Computed values

* tetragonal Ga5Mn2 (P4/mbm, tetragonal): r2SCAN (remark: the magnetic order is undecided) magnetization M 0.7 μ_B/atom [observed: saturation moment per atom = 0.3871 μB (magnetisation measurement)]
* triclinic Ag2Fe2O5Zr (P-1, triclinic): r2SCAN+U largest local moment 3.93 Bohr magnetons, μ_0M_s 0.03 T, modulus of the electron spin polarization P(EF) 0.00 %, energy advantage of parallel spin alignment over the best alternative arrangement -165 meV per magnetic atom